Computed values

We ran revPBE+D3(BJ) on α-Al and found that its bulk elastic modulus is 93 GPa. As measured, Al (Fm-3m) has a bulk modulus of 72 GPa (approximate value).

When a neutral vacancy on the arsenic sublattice in Mg3AsSb (Pmm2, No. 25) (periodic cell with 30 atoms) is calculated with PBE+D3, the calculated ε(lowest unoccupied) − ε(highest occupied) is 0.000 eV.

When WMo3S8 (Pmm2, No. 25) is calculated with r2SCAN meta-GGA (remark: doubtful: it includes the strain energy of another functional's geometry), the E_f is -0.99 eV/atom.

When a (10-10) slab of wurtzite InP (P63mc, No. 186) (film thickness 14.5 Å) is calculated with DFT (PBEsol) (remark: doubtful: it includes the strain energy of another functional's geometry), the surface energy σ is 0.59 J/m2. Experimentally, InP (F-43m) has a surface energy of 0.86 J/m² ((110) face, fracture surface energy).

We ran DFT (PBE) on TiPtSi (F-43m, No. 216) (remark: doubtful) and found that its static k value is 23.5.

When HfTi3O8 (Immm, No. 71) is calculated with MACE-MPA-0 (machine-learned potential), the E_f is -3.30 eV/atom.

When Mg2CdZnO4 (P4/mmm, No. 123) is calculated with r2SCAN meta-GGA, the unit cell dimension a is 4.396 angstrom and the lattice parameter c is 4.399 angstrom.

We ran GLLB-SC on Bi3SbSe2Te4 (Cm, No. 8) and found that its average electron effective mass is 0.13 m_0.

We ran DFT (PBE) on CoAg3Al6 (P3m1, No. 156) and found that its density of states within about 0.4 eV of the Fermi energy is 0.242 states/eV per atom.

When a (0 1 0) slab of Cd4SeTe3 (Cm, No. 8) (film thickness 11.5 Å) is calculated with DFT (PBE), the EA is 4.13 eV.

When a (11-20) slab of InAlSbAs (P3m1, No. 156) (film thickness 10.9 Å) is calculated with PBEsol0, the calculated direct band gap is 1.992 eV.

When Sn substituting for Al in LaYAl2O6 (R32) (1 in 8) is calculated with DFT (PBE), the M_tot per cell is 1 Bohr magnetons and the maximum local spin moment is 0.135 Bohr magnetons.

When a (1 1 0) slab of zincblende GaAs (film thickness 12.1 Å) is calculated with HSE06@PBE, the ionization potential is 5.27 eV. Experimentally, it has an ionisation energy of 5.5 eV (zinc blende, single crystal, (110) face, cleaved in UHV).

We ran PET-OMat-S (machine-learned potential) on a neutral N vacancy in rock-salt ZrN (Fm-3m) (32-atom cell, Zr-rich) and found that its E_form is -0.31 eV.

We ran DFT (PBEsol) on tellurium on the phosphorus site in Ga4As3P (P-43m, No. 215) (1 in every 4 substituted) and found that its unit cell dimension a is 5.661 angstrom, its average distance from the impurity site to the 4 nearest atoms is 2.699 angstrom and its per-atom volume change ΔV/V0 is 3.015 %.

When a neutral vacancy on the nitrogen sublattice (site 4 of 4) in α-Si3N4 (28-atom simulation cell, N-rich chemical potentials) is calculated with BLYP (remark: doubtful: it includes the strain energy of another functional's geometry), the E_form is 5.58 eV.

When the (110) surface of zinc-blende SiGe (F-43m) (3.9 Å film, hydrogen-capped) is calculated with DFT-LDA, the calculated direct band gap is 2.183 eV.

We ran PBE+D3(BJ) on Ta substituting for Nb in NbMo3Se8 (P-6m2) (1 in 4) and found that its density of states within about 0.4 eV of the Fermi energy is 0.216 states/eV per atom.

When Zn substituting for Hg in LaHg (P4/mmm) (under +3% of biaxial strain in the (001) plane, 1 in 16) is calculated with DFT-LDA (remark: doubtful: it includes the strain energy of another functional's geometry), the substitution energy is 0.73 eV.

We ran r2SCAN meta-GGA on manganese on the nickel site in rammelsbergite (NiAs2) (Pnnm, No. 58) (Mn doping level: 25%) and found that its density of states within about 0.4 eV of the Fermi energy is 0.283 states/eV per atom.

We ran PET-OMAD-S (machine-learned potential) on Na3PS2Se2 (P21) and found that its E_f is -0.82 eV/atom.

When MgPtO2 (R-3m) is calculated with DFT (PBE), the unit cell dimension a is 2.969 angstrom and the lattice parameter c is 18.36 angstrom.

We ran DFT (PBE) on Sn3Si2Ge5 (R3m) and found that its density of states within about 0.4 eV of the Fermi energy is 0.057 states/eV per atom.

When LuInScAlO6 (R3, No. 146) is calculated with BLYP, the E_f is -2.96 eV/atom.

When a sheet of SnO (Pmn21) (2 layers) is calculated with PBE+D3(BJ), the calculated band gap Eg is 2.02 eV. When SnO (P4/nmm) is measured, the optical gap is 4.2 eV (nanostructure, 1 layer, electron energy-loss onset).

We ran DFT (PBEsol) on a thin film exposing the (010) face of TaW (parent-cubic {110} orientation, with a thickness of about 9 Å) and found that its workfunction is 4.86 eV.

We ran PET-OMat-S (machine-learned potential) on a (1 0 0) slab of Au3In (Pmmn, No. 59) (film thickness 9.4 Å) and found that its surface energy σ is 0.56 J/m2.

When a (10-10) slab of VMoN2 (P-3m1, No. 164) (film thickness 9.6 Å) is calculated with r2SCAN meta-GGA, the mean distance to the closest neighbouring atom is 2.033 angstrom, the vertical distance between the film's topmost and bottommost nuclei is 8.526 angstrom and the shortest interatomic distance d_min is 1.944 angstrom.

When a neutral vacancy on the silicon sublattice in GeSiN2O (Cm, No. 8) (30-atom supercell, referenced to the pure elements) is calculated with DFT (PBEsol), the E_form is 12.95 eV.

When vanadium on the molybdenum site in WMoSe4 (C2/m, No. 12) (1 in every 4 substituted) is calculated with DFT (PBE) (remark: doubtful: it includes the strain energy of another functional's geometry), the substitution energy is 0.05 eV.

When a (1 1 0) slab of TaVC2 (P4/mmm, No. 123) (film thickness 10.9 Å) is calculated with rVV10, the workfunction is 4.10 eV.

When Pd5CdAs (P4/mmm, No. 123) is calculated with r2SCAN meta-GGA, the unit cell dimension a is 4.014 angstrom and the lattice parameter c is 7.041 angstrom. As measured, it has a = 3.976, c = 6.987 Å (powder XRD).